{"formula": "rhombohedral Br₆NaRb₂Tl", "sg": "R3̄", "case": "on the lattice of NaRb2TlCl6", "xc": "r2SCAN", "mean distance to the nearest neighbour [Å]": 2.797, "mean distance from the Br site to its 2 nearest neighbours [Å]": 2.686}
{"formula": "monoclinic PtTa₅", "sg": "C2/m", "case": "-0.75% biaxial strain in the (100) plane", "xc": "EAM (force field)", "remark": "without LO-TO splitting", "highest zone-center phonon frequency [cm-1]": 165}
{"formula": "NiO2", "sg": "P63mc", "case": "+1.5% biaxial strain in the (0001) plane", "xc": "rVV10", "remark": "doubtful: it relaxed to a cell whose proportions differ from the given one's by over 8%", "lowest optical phonon at the zone centre (negative if imaginary) [cm⁻¹]": 37.77}
{"formula": "delta-Al₃Pd₂", "sg": "P3̄m1", "case": "-1% biaxial strain in the (11-20) plane", "xc": "r2SCAN", "remark": "without LO-TO splitting", "highest zone-center phonon frequency [cm-1]": 352}
{"formula": "trigonal Pt₂S₄Se₂Sn", "sg": "P3m1", "case": "+3% uniaxial strain along [1-100], other dimensions held", "xc": "rVV10", "lowest optical phonon at the zone centre (negative if imaginary) [cm⁻¹]": 22.21}
{"formula": "hexagonal HgLaMg₂P₃", "sg": "P6₃/mmc", "xc": "HSE06", "theoretical smallest direct gap [eV]": 0.582}
{"formula": "tetragonal Al₃Mo", "sg": "P4/mmm", "lab value": "Al3Mo (Cm): volume = 15.11 Å³/atom (diffraction)", "xc": "r2SCAN+SOC", "volume [Å³/atom]": 15.5}
{"formula": "rhombohedral CaN₂Ta", "sg": "R3̄m", "xc": "r2SCAN", "density of states within about 0.2 eV of the Fermi level [states/eV per atom]": 0.318, "mean Fermi velocity [10⁵ m/s]": 5.987}